Simulation summary

LiH in Fm-3m by PW91 => calculated band gap 3.19 eV
Ba₂SrP₂O₈ in R-3m by HSE06 hybrid DFT => calculated smallest direct gap 7.360 eV
Hf₃V₂CN₄ in R3m by PET-OMat-S (machine-learned potential) (remark: without LO-TO splitting) => highest zone-center phonon 634 cm⁻¹
Zn₂HgSeTe₂ in P3m1 by SevenNet-0 (machine-learned potential) => volume 29.8 Å³ per atom
HgSiO₃ in C2/m, at 6 GPa by PET-OMAD-S (machine-learned potential) => volume 11.0 Å³ per atom
LiAsF₆ in R-3, +3% biaxial strain parallel to (10-10) by DFT (PBE) => electron effective mass 1.25 electron masses
Ba2PbTi3O9 in P-3m1 by DFT (PBEsol) => hole mass (harmonic mean over directions) 0.792 m_e, shear modulus (Hill average) 109.3 GPa, Young's modulus (Hill average) 273.7 GPa, elastic constant C11 335.4 GPa, elastic constant C12 110.8 GPa
Mn₂GaAl₂Si in P4mm by PET-OMat-S (machine-learned potential) => lowest optical phonon at the zone centre (negative if imaginary) 139.6 cm⁻¹
NaHgCrF₆ in P4₂nm by r2SCAN meta-GGA => magnetic moment 0.33 μB per atom
willemite-II Si₃N₄ in I-43d by DFT (PBE) => energy relative to the P31c structure 91.16 meV/atom
MoO₃, atomically thin sheet by PW91+SOC => ionization energy 8.57 eV
ordered Al₀.₇₅Ga₀.₂₅As in P-43m by DFT (PBEsol) => volume 22.9 Å³ per atom
WMo3S6Se2 in Cm by r²SCAN+D3(BJ) => lattice constant a 25.65 Å, lattice constant b 3.201 Å, lattice constant c 5.541 Å, density 6.135 g/cm³, mean distance to the nearest neighbour 2.420 Å, β of the conventional cell 102.0 °
ordered Ge₀.₂₅Si₀.₇₅C in Cm, +1% biaxial strain parallel to (001) by DFT (PBE) => lattice constant a 9.985 Å, lattice constant b 2.892 Å, lattice constant c 6.670 Å, density 3.683 g/cm³, mean distance to the nearest neighbour 1.812 Å, shortest distance from C to its first shell of neighbours 1.522 Å
Tl in P6₃/mmc by DFT (PBE) => density of states within about 0.2 eV of the Fermi level 0.470 states/eV per atom, Drude plasma energy (mean over directions) 7.090 eV, Drude plasma energy (in the basal plane) 6.568 eV, Drude plasma energy (along c) 8.033 eV, resistivity times mean free path, ρλ (mean over directions) 11.82 10⁻¹⁶ Ω m², resistivity times mean free path, ρλ (in the basal plane) 13.79 10⁻¹⁶ Ω m²
Mo2SeTe3 in P3m1 by rev-vdW-DF2 => lattice constant a 3.476 Å, lattice constant c 13.79 Å, density 7.522 g/cm³, mean distance to the nearest neighbour 2.672 Å, shortest distance from Se to its first shell of neighbours 2.569 Å, longest distance from Se to its first shell of neighbours 2.569 Å
Co₃Ni₃Sb₂ in P4mm by DFT (PBEsol) => magnetic moment 0.14 μB per atom
Na2CO3 in C2/m, -1.5% biaxial strain in the (001) plane by r2SCAN meta-GGA (remark: without LO-TO splitting) => highest zone-center phonon 1469 cm⁻¹; vs experimental value: Na2CO3 (C2/m): highest zone-centre phonon 1425 cm⁻¹ (film, 80 K, infrared absorption)
InAlBN₃ in P3m1 by r2SCAN meta-GGA => lattice constant a 3.079 Å, lattice constant c 7.709 Å, density 5.107 g/cm³, mean distance to the nearest neighbour 1.756 Å
TaSi₂C₃ in I-4m2 by DFT (PBEsol) => density of states within about 0.2 eV of the Fermi level 0.354 states/eV per atom
Na₂VO₃ in Cmc2₁ by DFT (PBE) => largest spin moment on one atom 1.075 μB
TaSiC2 in P3m1, -1.5% uniaxial strain along [11-20] by DFT-LDA => mean transverse strain 0.345 %
hcp Sc, at 1.5 GPa by DFT (PBEsol) => volume 23.0 Å³ per atom; vs experimental value: Sc (P63/mmc) at ambient pressure: volume 24.81 Å³/atom (diffraction)
NaLaFeTaO₆ in F-43m by DFT (PBE) => density of states within about 0.2 eV of the Fermi level 0.408 states/eV per atom, spin polarisation near the Fermi level -100 %, largest spin moment on one atom 0.903 μB